Simulation summary

crystal	space group	system	functional	V/N [Å^3/atom]	lab value
tetragonal Co2 Ni1 Pt1	No. 123	under biaxial strain of -1.6% in the (001) plane	DFT (PBEsol)	11.5	-
Y2Ge3Si2	C2/m	-	r2SCAN+rVV10	19.9	-
tetragonal ordered Ba1.5Ca0.5Ag2SeTeF2	No. 107	under biaxial strain of +0.8% in the (001) plane	r2SCAN meta-GGA	22.9	-
trigonal Bi1 Rh3 Zn2	No. 164	-	r2SCAN-L	15.7	-
cubic Rb3 Ta1 Te4	No. 217	under biaxial strain of +2.4% in the (001) plane	SevenNet-0 (machine-learned potential)	43.7	-
cubic Ba2 Hf1 Mo1 O6	No. 225	-	DFT (PBEsol)	13.6	-
trigonal Cd1 Na2 S1 Te1	No. 156	-	PET-OMat-S (machine-learned potential)	27.2	-
epsilon-titanium monoxide	-	under biaxial strain of -1.5% in the (0001) plane	GFN1-xTB (tight binding)	9.9	unstrained TiO (Fm-3m): volume = 9.89 Å³/atom (diffraction)